First-principles data

When TlCuTe4 [P212121, no. 19] is calculated with r2SCAN+rVV10, the mean atomic volume is 31 Å³ per atom. We ran r2SCAN+U+rVV10 on Na3Mn2AuO6 [C2/m, no. 12] and found that its mean atomic volume is 12 Å³ per atom. We ran r2SCAN on As4S [C2/c] and found that its mean atomic volume is 25 Å³ per atom. Experimentally, NaVSi2O6 (C2/c) has a volume of 10.70 Å³/atom (diffraction). When NaVSi2O6 [C2/c, no. 15] is calculated with r2SCAN+U, the mean atomic volume is 11 Å³ per atom. We ran r2SCAN on Zr4NiPd [I422] and found that its mean atomic volume is 19 Å³ per atom. When Ba5Au6P6 [P-31m] is calculated with r2SCAN, the mean atomic volume is 27 Å³ per atom. We ran PBE on NiRh2Te4 [Fd-3m, no. 227] and found that its mean atomic volume is 23 Å³ per atom. When Y9Co2Zn8 [Cmmm, no. 65] is calculated with r2SCAN, the mean atomic volume is 22 Å³ per atom. We ran r2SCAN+rVV10 on LaBi2 [Cmcm] and found that its mean atomic volume is 32 Å³ per atom. When Pd4Sn7Bi [C2/c, no. 15] is calculated with r2SCAN, the mean atomic volume is 22 Å³ per atom. When SrAlTaO5 [C2/c, no. 15] is calculated with HSE06, the mean atomic volume is 13 Å³ per atom. We ran PBE on Na4MnAsCl3 [P4/nmm, no. 129] and found that its mean atomic volume is 22 Å³ per atom.